Calculations on orthorhombic TiW2HfSi4 (Pmm2) (-1.2% biaxial strain in the (001) plane) with LDA yield a calculated band gap of 0.0 eV.
Calculations on orthorhombic GaCl2 (Pnna) (+3% biaxial strain in the (001) plane) with HSE06@PBE yield a calculated band gap of 4.8 eV.
Calculations on ilmenite-type ZnSnO3 (R-3) with HSE06@PBE yield a calculated band gap of 3.0 eV. In experiments on it, the band gap is 3.7 eV (powder, optical absorption).
With GLLB-SC, we obtain for a 2D form of MgSn5O6 a calculated band gap of 5.1 eV.
Calculations on tetragonal HfZrGe2O8 (I-4m2) with r2SCAN yield a calculated band gap of 5.1 eV.
With HSE06@PBE, we obtain for SiZr2GeO8 (Pmm2) (at 2 GPa) a calculated band gap of 3.2 eV.
With PBE, we obtain for rhombohedral Mg2TiGeO6 (R3) (-1.6% biaxial strain in the (0001) plane) a calculated band gap of 3.2 eV.
With HSE06, we obtain for trigonal InGaAlAs3 (P3m1) a calculated band gap of 1.0 eV.
With MS2, we obtain for cubic perovskite BaTiO3 (+1.8% shear strain between [001] and [110]) a calculated band gap of 2.1 eV. As measured, unstrained BaTiO3 (Pm-3m) has a band gap of 3.41 eV (thermal gap from high-temperature equilibrium conductivity (above 600 C), conductivity minimum vs PO2).
Calculations on orthorhombic SiCO4 (Cmmm) (at 10 GPa) with HSE06@PBE yield a calculated band gap of 4.1 eV.
With HSE06@PBE, we obtain for monoclinic Mg2InAl3O8 (Cm) (-2.4% biaxial strain in the (100) plane) a calculated band gap of 4.9 eV.
With rev-vdW-DF2, we obtain for orthorhombic Si2O3 (Cmcm) a calculated band gap of 0.7 eV.